Crystal; Space group; System; Method; Remark; Result; observed
FrK₂F₃; P3̄m1, no. 164; +1.2% uniaxial strain parallel to [0001]; HSE; -; cell volume per atom 23 A^3/atom; -
ZnAlSbTe; R3m, no. 160; -; GW (G₀W₀@r²SCAN); -; calculated band gap 2.3 eV; -
IrAl₃; Cmcm, no. 63; -; mBEEF; -; cell volume per atom 15 A^3/atom; -
Zn₃S₂Se; P31m, no. 157; -; r²SCAN; -; "lowest zone-centre optic mode frequency (negative when imaginary) 65.30 cm⁻¹; mean κ_lat (T = 300 K) 17.72 W m-1 K-1; phonon thermal conductivity κph in the plane normal to c at 300 K 17.94 W m-1 K-1; isotopically pure lattice thermal conductivity κ_pure at 300 K, averaged over x, y and z 18.61 W m-1 K-1"; -
Ni₃InSn₂; R32, no. 155; -; GGA-PBEsol; -; "electronic DOS in a window of about ±0.4 eV centered on the Fermi energy 0.512 states/eV per atom; maximum zone-centre vibrational frequency of the computational cell 248.4 cm⁻¹"; -
ZrWAg; P4/nmm, no. 129; -; GGA-PBEsol; -; bulk modulus K 162 GPa; -
anti-K2NiF4-type Ca₄Bi₂O; -; -; GGA-PBEsol; -; lowest zone-centre optic mode frequency (negative when imaginary) 59.86 cm⁻¹; -
Be₂Mg₂Se₃Te; R3m, no. 160; +1% uniaxial strain parallel to [11̄00]; r²SCAN; -; cell volume per atom 23 A^3/atom; -
MoRu₃; Pmm2, no. 25; -; PET-OMAD-S (machine-learned potential); -; E_form 0.0 eV atom⁻¹; -
BeZnCd₄S₆; Cm, no. 8; -; GGA-PBEsol; without LO-TO splitting; ω_max(Γ) 502 cm⁻¹; -
CaScRh₂; P4/mmm, no. 123; -; GGA-PBEsol; -; bulk modulus K 104 GPa; -
Na₅H₄Cl; Immm, no. 71; -; GGA-PBEsol; -; bulk modulus K 24 GPa; -
NaGaSe₂S; Cm, no. 8; -; r²SCAN; -; cell volume per atom 24 A^3/atom; -
L12 NbIr₃; -; +1% uniaxial strain parallel to [111]; PBEsol+DMFT; -; calculated band gap 0.0 eV; -
YAgSn; F4̄3m, no. 216; -; PET-OMat-S (machine-learned potential); without LO-TO splitting; ω_max(Γ) 156 cm⁻¹; -
Na₂MgZnSTe₂; Cm, no. 8; -; TASK; -; average electron effective mass 0.39 m_e; -
YHfB4; P6/mmm; 1 + 1 superlattice; r²SCAN; doubtful: two programs disagree under PBEsol; e-ph resistivity at 300 K (I ∥ c) 10.19 micro-ohm cm; -
Ga₃InAs₂Sb₂; Pmm2, no. 25; -; LDA+SOC; -; bulk modulus K 59 GPa; -
SO₂Cl₂; Fdd2, no. 43; -; r²SCAN+D3(BJ); -; lowest zone-centre optic mode frequency (negative when imaginary) -29.91 cm⁻¹; -
MoW₃Se₁₂; R3̄, no. 148; -; r²SCAN; -; E_form -0.2 eV atom⁻¹; -
B19 MoIr; Pmma, no. 51; -2% uniaxial strain parallel to [001]; r²SCAN; -; "unit-cell parameter a 4.454 angstrom; length of lattice vector b 2.768 angstrom; lattice constant c 4.727 angstrom; mass density 16.42 g/cm3; mean NN distance 2.720 angstrom; min. Ir–1NN distance 2.720 angstrom"; MoIr (Pmma): a = 4.429, b = 2.752, c = 4.804 Å (polycrystal, X-ray powder diffraction, on the paper's own axes)
CsRbS; P4₂/mmc, no. 131; -; r²SCAN+rVV10; -; hole effective mass (harmonic mean over directions) 2.146 m_e; -
InAlSe₃; Cc, no. 9; -; GGA-PBEsol; -; cell volume per atom 27 A^3/atom; -
Si₂GeAl; Cm, no. 8; in the Si₂GeSn lattice; r²SCAN; -; "mean NN distance 2.514 angstrom; average distance from the Al site to its 8 nearest neighbors 2.938 angstrom"; -
MgSn8; I4/mmm; -; GGA-PBEsol; -; electronic DOS in a window of about ±0.2 eV centered on the Fermi energy 0.517 states/eV per atom; -
HfSnO4; I-4m2; -; r²SCAN+D3(BJ); -; cell volume per atom 14 A^3/atom; -
Cu2SnTe3; Imm2; -1.6% biaxial strain in the (001) plane; GGA-PBEsol; -; "electronic DOS in a window of about ±0.2 eV centered on the Fermi energy 0.167 states/eV per atom; energy difference ΔE with respect to the unstrained lattice 2.794 meV/atom; half-trace of the in-plane stress tensor (compression negative) -1.009 GPa"; -
HgZnSn₂Sb₄; I4̄, no. 82; -; DFT-LDA; -; cell volume per atom 32 A^3/atom; -
titanite-type CaSi₂O₅; -; -; r²SCAN+D3(BJ)-ATM; -; E_form -3.2 eV atom⁻¹; CaSi2O5 (P-1): formation enthalpy -2483 kJ/mol (by high-temperature oxide melt calorimetry)
InGeSb; P3m1, no. 156; -; HSE; -; "electronic DOS in a window of about ±0.4 eV centered on the Fermi energy 0.307 states/eV per atom; maximum zone-centre vibrational frequency of the computational cell 172.5 cm⁻¹"; -
CaVZnF₆; P312, no. 149; biaxial ε∥ = +1.2%, (0001) plane; PBEsol+DMFT; -; "largest screened d-shell local moment in the paramagnetic phase 2.994 μB; max. instantaneous d moment 3.020 μB"; -
Ba₂CuO₂F₂; I4/mmm, no. 139; -; PBEsol+DMFT; -; calculated band gap 0.8 eV; -